First-principles data

C1 F1 Sr1 (#12) | GW (G0W0 from HSE06) | theoretical direct band gap: 6.849 eV
As3 Ga2 In3 Sb2 (#8) | EV93 (remark: doubtful: the gap is so narrow that the bands may be crossed or inverted) | theoretical direct band gap: 0.079 eV
Se1 Te2 (#186) | r²SCAN+D3(BJ) | theoretical direct band gap: 0.661 eV
RbYIn2Br6 (R3), -0.8% biaxial strain in the (10-10) plane | revPBE0 | theoretical direct band gap: 4.997 eV
Ag2ZnSiS4 (Pc), at 3 GPa | r²SCANh | theoretical direct band gap: 3.151 eV; vs lab value: Ag2ZnSiS4 (Pc) at ambient pressure: optical gap 3.28 eV (at an unstated temperature, by diffuse reflectance spectroscopy)
C18H16O2 (#14) | HSE06+D3(BJ) | theoretical direct band gap: 3.569 eV
C9H6FNO3Se (#2), with the lattice vectors of C9H6FNO3S | HSE06+D3 (remark: doubtful: two programs disagree under rVV10) | theoretical direct band gap: 4.016 eV | directionally averaged hole effective mass (harmonic mean): 3.503 mₑ
Li4NCl (R-3m), -1.5% biaxial strain in the (10-10) plane | PBE0@PBE | theoretical direct band gap: 3.874 eV
Al2 O6 Te1 (#162), under biaxial strain of +1.5% in the (11-20) plane | HSE | theoretical direct band gap: 3.524 eV | directionally averaged hole effective mass (harmonic mean): 0.972 mₑ | strain-induced change in total energy: 6.190 meV per atom | average in-plane normal stress (+ tensile, − compressive): 7.340 GPa
Ge2 Sb2 Se5 (#8), uniaxially strained by +1.5% along [100], zero transverse strain | HSE (remark: doubtful: the cells may differ in a second way, such as a distortion that only some of them made, so their differences needn't come from the stated change) | theoretical direct band gap: 0.352 eV
In2Ga2GeO8 (C2/m), -1% biaxial strain in the (001) plane | revTPSS | theoretical direct band gap: 1.799 eV
La1 O2 Sc1 Se1 (#63), +2.4% uniaxial deformation along [100] | HSE | theoretical direct band gap: 3.113 eV | strain-induced change in total energy: 4.406 meV per atom | uniaxial tensile stress (negative in compression): 3.429 GPa
As1 In1 S1 (#12), with the lattice vectors of InSbS | r²SCAN+D3(BJ) | theoretical direct band gap: 1.014 eV
Al1 Ga1 S2 (#140) | GGA-PBEsol (remark: doubtful: the gap is so narrow that the bands may be crossed or inverted) | theoretical direct band gap: 0.107 eV
Ba1 O3 Zr1 (#148) | r²SCAN (remark: doubtful: two programs disagree under PBEsol) | theoretical direct band gap: 5.029 eV; vs lab value: Ba1 O3 Zr1 (cubic perovskite, Pm-3m): smallest direct gap 4.89 eV (UV-visible transmittance)
Cs4K2SbP (P-6m2), -1% uniaxial strain along [0001] | SCAN0 | theoretical direct band gap: 1.569 eV
delta-K3AlF6, +2% equibiaxial strain in (001), other strain components zero | DFT-LDA | theoretical direct band gap: 5.843 eV
In1 N1 (#136), -1.5% equibiaxial strain in (001), other strain components zero | B3PW91 | theoretical direct band gap: 1.226 eV; vs lab value: unstrained In1 N1 (P63mc): band gap 0.7 eV (300 K, direct)
Bi2 O6 U1 (#164), under biaxial strain of +1% in the (0001) plane | HISS | theoretical direct band gap: 3.775 eV | directionally averaged hole effective mass (harmonic mean): 1.321 mₑ
B2 O7 Si1 Sr2 (#113) | DD-r²SCANH | theoretical direct band gap: 8.762 eV
As1 K1 O6 Sn2 (#38), pressurized to 6 GPa | TPSS | theoretical direct band gap: 2.882 eV
Br4 Cd1 Na2 (#65), -2.25% uniaxial deformation along [001] | rSCAN | theoretical direct band gap: 3.733 eV
Se2 Sn1 Zn1, free-standing 2D crystal, strained +2.4% along both in-plane axes | HSE06@PBE | theoretical direct band gap: 1.921 eV
open-framework Si (Si24) (Cmcm), +1.6% uniaxial strain along [001], other dimensions held | HSE | theoretical direct band gap: 1.161 eV | directionally averaged hole effective mass (harmonic mean): 0.291 mₑ | strain-induced change in total energy: 2.571 meV per atom | uniaxial tensile stress (negative in compression): 2.408 GPa; vs lab value: unstrained Si (Cmcm): smallest direct gap 1.51 eV (single crystal, optical absorption); unstrained Si (phase not stated): hole mass 0.16 m_e (smallest effective mass)